Computed values

trigonal Ga2Ir2ScSr (P-3m1, No. 164) | r2SCAN | energy of formation -0.78 eV/atom
orthorhombic NiCo2FeMn (Fmm2, No. 42), under biaxial strain of +1.2% in the (001) plane | vdW-DF2 | net moment 1.37 μB/atom
cubic Cr5CuSe8 (F-43m, No. 216), under biaxial strain of +2.4% in the (001) plane | r2SCAN | density 5.452 g/cm³ | mean distance to the nearest neighbour 2.457 Å | shortest distance from Cr to its first shell of neighbours 2.452 Å | longest distance from Cr to its first shell of neighbours 2.573 Å | strain normal to the (001) plane -3.722 %
cubic CuCoIrW (F-43m, No. 216) | PBEsol (remark: without LO-TO splitting) | top optical phonon 222 cm-1
tetragonal In2Ba3O6 (I4/mmm, No. 139) | PET-OMAD-S (machine-learned potential) | volume 17.2 Å³/atom; vs measured: volume = 17.29 Å³/atom (diffraction)
orthorhombic Ge3SeTe2 (Pmmn, No. 59), uniaxial strain ε = +1.2% along [100] | BEEF-vdW | volume 28.1 Å³/atom
triclinic SnBi2TeSe4 (P1, No. 1) | GW (G0W0 from HSE06) | calculated band gap 1.35 eV
tetragonal SiS2, shear strain of +1.2% between the [110] and [001] directions | PBEsol+D3(BJ) | calculated band gap 2.52 eV
monoclinic Al3Y2Si2 (C2/m, No. 12), under biaxial strain of -1.2% in the (100) plane | MACE-MPA-0 (machine-learned potential) | volume 18.7 Å³/atom; vs measured: unstrained Al3Y2Si2 (C2/m): volume = 19.11 Å³/atom (293 K, diffraction)
monoclinic Bi3Sb2S2 (C2/m, No. 12) | r2SCAN | density of states within about 0.2 eV of the Fermi level 0.286 states/eV per atom
UNiAs2 (P4/nmm) | PBEsol (remark: not the ground state) | density of states within about 0.2 eV of the Fermi level 1.421 states/eV per atom | spin polarisation near the Fermi level 72.73 % | largest spin moment on one atom 1.276 μB
PbMnWO6 (P312) | MACE-MPA-0 (machine-learned potential) | elastic constant C44 27.93 GPa | Poisson's ratio (Hill average) 0.315 | longitudinal speed of sound in a polycrystal 4.469 km/s | transverse speed of sound in a polycrystal 2.323 km/s | elastic Debye temperature 320.9 K